Simulation summary

## TiTaAlC in P-6m2
r2SCAN results
magnitude of the Ta quadrupole coupling constant: 974 MHz
position of the highest-frequency peak in the tantalum NQR spectrum: 209 MHz
V_zz at the C nucleus: 0.21 ×10²¹ V/m²
η of the EFG at C: 0.00

## Pd2VSe3 in P21/m
r²SCAN+rVV10 results
Fermi-level density of states: 0.60 per eV per atom

## BaVO3(IO3) in P1
r²SCAN shifted to the HSE06 gap results
refractive index (589 nm, nearly ⊥ ab plane): 1.89
refractive index for 589 nm light polarised at an angle of 4° to the a-axis: 2.15
refractive index at 589 nm for light polarized at 21° to b: 2.22

## Ta3CSe3 in R-3
r²SCAN+rVV10 results
average imaginary part of the interband relative permittivity (800–2500 nm): 18

## copper nickel tin selenide in C2
r2SCAN results
net magnetization: 0.00 μ_B/atom

## GeS in P4/nmm
r²SCAN+rVV10 results
in-plane (ab) hole effective mass: 0.094 m_e
hole effective mass along the c axis: 0.88 m_e
lab value: GeS (orthorhombic layered, Pnma): hole mass 1.59 m_e (along b, 77 K, ARPES), hole mass 2.44 m_e (along c, 77 K, ARPES)

## RbPbAs in P6_3mc
r²SCAN+rVV10 results
ΔE_f: -0.45 eV/atom

## Na2Ni(SeO3)2 in P-3
r²SCAN+U results
electron effective mass: 5.50 m_e

## Sc2GaVO6 in R3
r²SCAN+U results
in-plane (ab) hole effective mass: 19 m_e
hole effective mass along the c axis: 27 m_e

## LaAlSe3 in C2/m
r²SCAN+rVV10 shifted to the HSE06 gap results
computed offset of the absorption onset above the band gap: 0.98 eV
threshold energy for direct absorption of 10 per micrometer: 3.36 eV
direct absorption coefficient at 589 nm: 0.00 per μm
η_max of an ideal 0.5 μm thick solar cell (direct transitions only): 4.9 %

## CaCo2Si4O12 in C2
r²SCAN+U results
density of states effective mass for electrons: 6.2 m_e
effective conduction band density of states (300 K): 3.9e+20 per cm³
splitting between the lowest CB and the next like-spin CB: 0.18 eV
energy offset to the CBM of the other spin channel: 0.38 eV
effective mass of a hole (m*_h): 2.9 m_e
hole DOS effective mass: 3.3 m_e

## SmFe2Ge2 in I4/mmm
r2SCAN results
mean net atomic charge of Sm from Bader analysis: 1.52 e
mean net atomic charge of Fe from Bader analysis: 0.18 e
mean net atomic charge of Ge from Bader analysis: -0.94 e

## Ti6SnN in R-3m, Mössbauer signal from 119Sn nuclei
r2SCAN results
Sn isomer shift δ (vs. CaSnO3 or SnO2): 1.53 mm/s
quadrupole splitting ΔE_Q of Sn: -0.69 mm/s
V_zz at the Sn nucleus: 8.34 ×10²¹ V/m²
η of the EFG at Sn: 0.00

## CsLi6NbO6 in R-3m
r²SCAN shifted to the HSE06 gap results
zero-frequency electronic refractive index: 1.89
high-frequency dielectric constant: 3.57
refractive index n (λ = 589 nm): 1.93
optical birefringence (λ → ∞): 0.044
Δn(589 nm): 0.047
Abbe number (ν_d): 35

## Sc3Pd3In2Sn in Amm2
r2SCAN results
Pd–Sn nearest-neighbor distance: 2.69 angstrom
Pd–In nearest-neighbor distance: 2.74 angstrom
Sc–Pd nearest-neighbor distance: 2.89 angstrom

## Hf6ZnIn5 in Cmmm
r2SCAN results
V_zz at the Zn nucleus: -5.46 ×10²¹ V/m²
η of the EFG at Zn: 0.02
magnitude of the Zn quadrupole coupling constant: 16.1 MHz
position of the highest-frequency peak in the zinc NQR spectrum: 4.84 MHz

## La3Mg2Ge4 in C2/m
r2SCAN results
Mg–Ge nearest-neighbor distance: 2.61 angstrom
nearest-neighbour Ge–Ge distance: 2.62 angstrom
La–Ge nearest-neighbor distance: 3.07 angstrom

## zinc metavanadate in P-1
r2SCAN results
occupation n_3d per Zn atom: 9.9
Zn 3d-band center vs. VBM (occupied states): -4.21 eV
occupation n_3d per V atom: 2.9
V 3d-band center vs. VBM (occupied states): -3.37 eV
occupation n_2p per O atom: 4.8
O 2p-band center vs. VBM (occupied states): -2.60 eV

## C19H14Cl2O3 in P2_1
r²SCAN+rVV10 results
mean net atomic charge of C from Bader analysis: 0.15 e
mean net atomic charge of H from Bader analysis: 0.08 e
mean net atomic charge of O from Bader analysis: -1.19 e
mean net atomic charge of Cl from Bader analysis: -0.23 e

## Y6Rh5Ir in Cmmm
r2SCAN results
400–700 nm absorption cross section per volume of a sphere in water in the small-particle limit: 24 μm²/μm³
700–1350 nm absorption cross section per volume of a sphere in water in the small-particle limit: 5.7 μm²/μm³

## Mg2MnAsO6 in P1
r²SCAN+U shifted to the HSE06 gap results
threshold energy for direct absorption of 1 per micrometer: 2.89 eV
computed offset of the absorption onset above the band gap: 0.08 eV
threshold energy for direct absorption of 10 per micrometer: 3.98 eV
direct absorption coefficient at 589 nm: 0.00 per μm
η_max of an ideal 0.5 μm thick solar cell (direct transitions only): 4.0 %

## Ta2PtSe6 in C2/m
r²SCAN+rVV10 results
unscreened Drude plasma frequency ħω_p: 2.07 eV
lowest unscreened intraband plasma energy over electric-field directions: 0.30 eV
lowest plasmon energy: 20.68 eV
opaque-surface solar absorptance α_sol: 64 %
luminous transmittance of a 10 nm thick film: 44 %
energy width ΔE of the hyperbolic window: 0.32 eV

## ScCuGe in P6_3/mmc
r2SCAN results
Cu–Ge nearest-neighbor distance: 2.37 angstrom
Sc–Cu nearest-neighbor distance: 2.91 angstrom

## BaSrZr2O6 in P4/mmm
r2SCAN results
G: 97.8 GPa
elastic modulus: 245 GPa
lateral contraction ratio ν: 0.25
crystallographic density D_x: 5.74 g/cm3
bulk modulus B: 164 GPa
elastic anisotropy index Aᵁ: 0.18

## Pt6Cu5In in P2/m
r2SCAN results
N(E_F) with SOC: 0.46 per eV per atom

## La5NiRe3O16 in P-1
r²SCAN+U results
average atomic basin volume of lanthanum from Bader analysis: 17.6 Å^3
average atomic basin volume of nickel from Bader analysis: 8.8 Å^3
average atomic basin volume of rhenium from Bader analysis: 9.8 Å^3
average atomic basin volume of oxygen from Bader analysis: 12.2 Å^3

## Cs2RbAu3Bi2 in R-3m
r²SCAN+rVV10 shifted to the HSE06 gap results
refractive index perpendicular to the c axis at 589 nm: 4.33
index of refraction along c at a wavelength of 589 nm: 4.48

## Sc3CoPd in Fmmm
r2SCAN results
net magnetization: 0.00 μ_B/atom

## MnGa2SeS3 in P1
r2SCAN results
occupation n_3d per Mn atom: 5.3
Mn 3d-band center vs. VBM (occupied states): -2.43 eV
occupation n_4s per Ga atom: 1.0
Ga 4s-band center vs. VBM (occupied states): -7.58 eV
occupation n_4p per Ga atom: 1.7
occupation n_4p per Se atom: 4.6

## C24H30N6O6S2 in P-1
r²SCAN+SOC results
spin splitting ΔE_VB: 0.00 meV
valence-band spin-splitting coefficient α: 0.00 eV Å
conduction-band spin splitting: 0.00 meV
conduction-band spin-splitting coefficient α: 0.00 eV Å

## dirhodium trioxide(II)
r²SCAN+SOC results
spin splitting ΔE_VB: 0.00 meV
valence-band spin-splitting coefficient α: 0.00 eV Å
conduction-band spin splitting: 0.00 meV
conduction-band spin-splitting coefficient α: 0.00 eV Å

## Na2LiUBr6 in P2_1/c
r²SCAN+U results
absolute local spin moment on U including SOC: 2.67 μB
total spin moment M_spin with spin–orbit coupling (SOC): 2.90 μB per formula unit